Simulation summary

Calculations on CoNiGeSi (space group Pm) with r2SCAN yield a density of states within about 0.2 eV of the Fermi level of 0.304 states/eV per atom.
With PBE, we obtain for Si2CGe (space group R3m) a density of states within about 0.2 eV of the Fermi level of 0.226 states/eV per atom.
Calculations on Sc2MgTl (space group Fm-3m) (on the lattice of Li2MgTl) with SCAN yield a density of states within about 0.2 eV of the Fermi level of 0.913 states/eV per atom and a mean Fermi velocity of 1.754 10⁵ m/s.
With PBEsol, we obtain for L12 Fe3Ni (space group Pm-3m) (-2.4% biaxial strain in the (111) plane) a density of states within about 0.2 eV of the Fermi level of 1.494 states/eV per atom, a spin polarisation near the Fermi level of 28.82 %, a largest spin moment on one atom of 1.635 μB and a mean in-plane stress, positive in tension of -11.77 GPa.
Calculations on CoCu (space group P-6m2) with PBEsol yield a density of states within about 0.2 eV of the Fermi level of 1.037 states/eV per atom, a mean Fermi velocity of 3.133 10⁵ m/s, a spin polarisation near the Fermi level of -66.11 % and a largest spin moment on one atom of 1.580 μB.
With r2SCAN, we obtain for AgPbSn (space group Fmmm) a density of states within about 0.2 eV of the Fermi level of 0.383 states/eV per atom.
With LAK, we obtain for As1 C2 Cl1 Co4 (space group P-6m2, No. 187) a density of states within about 0.2 eV of the Fermi level of 0.372 states/eV per atom.
Calculations on ReCoSi2 (rhenium cobalt silicide) (space group P21, No. 4) with PBEsol yield a density of states within about 0.2 eV of the Fermi level of 0.414 states/eV per atom.
In the lab, unstrained Ba1 Co1 O1 S1 (orthorhombic, BaZnSO type, Cmcm) shows an ordered moment of 3.017 μB (single crystal, for Co, 100 K, neutron Laue diffraction refinement). With WC, we obtain for Ba1 Co1 O1 S1 (space group Cmcm, No. 63) (-2% (100) biaxial strain) a density of states within about 0.2 eV of the Fermi level of 0.557 states/eV per atom, a spin polarisation near the Fermi level of -74.96 % and a largest spin moment on one atom of 2.363 μB.
Calculations on C1 N1 Nb1 Ta1 (space group Pm, No. 6) (+2% (001) biaxial strain) with r2SCAN yield a density of states within about 0.2 eV of the Fermi level of 0.542 states/eV per atom.
Calculations on Nb2Mo2CN3 (space group P2/m) (-1% uniaxial strain along [010]) with PBE yield a density of states within about 0.2 eV of the Fermi level of 0.286 states/eV per atom, an energy relative to the unstrained cell of 1.722 meV/atom and a uniaxial stress, positive in tension of -5.144 GPa.
Calculations on PtNi3Ge4 (space group R3) with PBE yield a density of states within about 0.2 eV of the Fermi level of 0.399 states/eV per atom.
With PBEsol, we obtain for Sb2 Se3 V3 (space group P-62m, No. 189) (+2.4% strain along the [0001] axis, no transverse cell relaxation) a density of states within about 0.2 eV of the Fermi level of 0.787 states/eV per atom, a spin polarisation near the Fermi level of 56.54 %, a largest spin moment on one atom of 1.239 μB, an energy relative to the unstrained cell of 2.931 meV/atom and a uniaxial stress, positive in tension of 2.012 GPa.
Calculations on Hf4NbN5 (hafnium niobium nitride) (space group I4/mmm, No. 139) (+4.5% (001) biaxial strain) with RPBE yield a density of states within about 0.2 eV of the Fermi level of 0.383 states/eV per atom.
With PBE, we obtain for Ge2 Pb1 Si1 (space group P-4m2, No. 115) a density of states within about 0.2 eV of the Fermi level of 0.102 states/eV per atom.
Calculations on the Y-Sn compound YSn3 (space group Fm-3m, No. 225) (at the lattice parameters of YCd3) with PW91 yield a density of states within about 0.2 eV of the Fermi level of 0.737 states/eV per atom, an elastic constant C11 of 29.62 GPa, an elastic constant C12 of 151.4 GPa and an elastic constant C44 of 15.92 GPa.
With PBE, we obtain for Sr2TiNbO6 (strontium titanium niobium oxide) (space group P4/mmm, No. 123) a density of states within about 0.2 eV of the Fermi level of 0.224 states/eV per atom.
In the lab, MnPtSb (F-43m) shows an ordered moment of 4.02 μB (for Mn, XMCD sum rules). With PBE, we obtain for half-Heusler MnPtSb a density of states within about 0.2 eV of the Fermi level of 0.306 states/eV per atom, a mean Fermi velocity of 7.041 10⁵ m/s, a spin polarisation near the Fermi level of 65.22 % and a largest spin moment on one atom of 3.873 μB.
Calculations on the Ir-Co-Ni compound Ir2Co3Ni (space group C2/m, No. 12) (+1.2% uniaxial deformation along [001]) with PBEsol yield a density of states within about 0.2 eV of the Fermi level of 1.337 states/eV per atom, a spin polarisation near the Fermi level of -15.86 %, a largest spin moment on one atom of 1.583 μB, an energy relative to the unstrained cell of 1.720 meV/atom and a uniaxial stress, positive in tension of 3.833 GPa.
With rSCAN, we obtain for Pt a density of states within about 0.2 eV of the Fermi level of 1.769 states/eV per atom and a mean Fermi velocity of 4.187 10⁵ m/s.
Calculations on famatinite Cu3SbS4 (+2% equibiaxial strain in (001), other strain components zero) with LDA yield a density of states within about 0.2 eV of the Fermi level of 0.251 states/eV per atom.
Experiment gives unstrained SrRuO3 (perovskite, Pnma) an ordered moment of 1.4 μB (for Ru, neutron diffraction). Calculations on SrRuO3 (space group I4/mcm) (+2.4% uniaxial strain along [100]) with PBEsol yield a density of states within about 0.2 eV of the Fermi level of 0.584 states/eV per atom, a spin polarisation near the Fermi level of -19.77 %, a largest spin moment on one atom of 1.059 μB, an energy relative to the unstrained cell of 3.836 meV/atom and a uniaxial stress, positive in tension of 4.362 GPa.
With PBEsol, we obtain for TiNbSi2 (titanium niobium silicide) (space group Pmm2, No. 25) a density of states within about 0.2 eV of the Fermi level of 0.582 states/eV per atom and a mean Fermi velocity of 4.601 10⁵ m/s.
With rev-vdW-DF2, we obtain for CdSnTeSe (space group P-6m2) (remark: doubtful) a density of states within about 0.2 eV of the Fermi level of 0.087 states/eV per atom.
Calculations on TaReTe4 (tantalum rhenium telluride) (space group P-6m2, No. 187) with rev-vdW-DF2 yield a density of states within about 0.2 eV of the Fermi level of 0.811 states/eV per atom.
Calculations on Li1 N4 Sb1 Ta2 (space group I-4m2, No. 119) with PBEsol yield a density of states within about 0.2 eV of the Fermi level of 0.302 states/eV per atom.
With WC, we obtain for the La-Pd-Ga compound LaPd2Ga3 (space group P6/mmm, No. 191) a density of states within about 0.2 eV of the Fermi level of 0.405 states/eV per atom.
Calculations on Y2AlSi2 (space group Immm) (+3% uniaxial strain along [010]) with LDA yield a density of states within about 0.2 eV of the Fermi level of 0.490 states/eV per atom.
Experimentally, Co (Im-3m) has an ordered moment of 1.7 μB (film, for Co). With revPBE, we obtain for bcc Co a density of states within about 0.2 eV of the Fermi level of 1.470 states/eV per atom, a mean Fermi velocity of 3.324 10⁵ m/s, a spin polarisation near the Fermi level of -79.65 % and a largest spin moment on one atom of 1.866 μB.
Calculations on Ta6AgAl (space group Pm-3) (+1.5% biaxial strain in the (001) plane, other dimensions held) with PBEsol yield a density of states within about 0.2 eV of the Fermi level of 1.401 states/eV per atom.
With PBEsol, we obtain for ZrTi3NbN5 (zirconium titanium niobium nitride) (space group I4mm, No. 107) (+1.2% (001) biaxial strain) a density of states within about 0.2 eV of the Fermi level of 0.400 states/eV per atom, an energy relative to the unstrained cell of 6.055 meV/atom and a mean in-plane stress, positive in tension of 7.895 GPa.
Calculations on Sr2MnReO6 (strontium manganese rhenium oxide) (space group Fm-3m, No. 225) with rSCAN (remark: doubtful) yield a density of states within about 0.2 eV of the Fermi level of 0.378 states/eV per atom, a spin polarisation near the Fermi level of -25.44 % and a largest spin moment on one atom of 3.332 μB.